## RbAuF6 in R-3, biaxial ε_∥ = +0.5%, (0001) plane
DD-RSH-CAM results
theoretical band gap E_g: 8.60 eV

## L21 TiFe2Ga, biaxial ε_∥ = -1.5%, (001) plane
r²SCAN results
cell volume per atom: 11.9 Å^3/atom
observed: unstrained TiFe2Ga (Fm-3m): volume = 12.54 Å³/atom (diffraction)